DFT results

We ran HSE06@PBE on the (1 0 0) face of ordered GaP0.5As0.5 in P-4m2 (17.7 Å slab) and found that its calculated VBM–CBM gap is 1.55 eV. Experiment gives bulk GaP0.5As0.5 (alloy, F-43m) a band gap of 2.05 eV.
When the (1 1 0) face of ordered Sn0.75Si0.25 in I-42d (11.2 Å slab) is calculated with DFT (LDA), the calculated VBM–CBM gap is 0.00 eV.
When a nanosheet of β-gallium monosulfide (3-layer) is calculated with hybrid DFT (HSE06), the calculated VBM–CBM gap is 2.61 eV. In experiments on GaS (beta-GaS, hexagonal layered, P63/mmc), the band gap is 2.44 eV (few layers, 10.3 nm, spectroscopic imaging ellipsometry).
When the (110) surface of 3C-SiC in F-43m (10.8 Å film, hydrogen-capped) is calculated with DFT (LDA), the calculated VBM–CBM gap is 1.82 eV. In experiments on bulk SiC (β, sphalerite, F-43m), the band gap is 2.3 eV (298 K).
When a (101)-oriented film of GaMn (around 9 Å thick, {111} surface in the parent cubic setting, substitutional Hg on the outermost Ga sites) is calculated with DFT (PBE), the calculated VBM–CBM gap is 0.00 eV.
We ran DFT (PBE) on MgZnCdO3 in Cm and found that its calculated VBM–CBM gap is 1.02 eV.
When a nanosheet of PbBr2 (lead dibromide) in P3m1 (4-layer) is calculated with r2SCAN+rVV10, the calculated VBM–CBM gap is 2.88 eV. Experimentally, bulk PbBr2 (Pnma) has a band gap of 4.23 eV (from exciton spectrum).
We ran RPBE on the (11-20) surface of TiNiSi4 in R-3m (7.3 Å film) and found that its calculated VBM–CBM gap is 0.00 eV.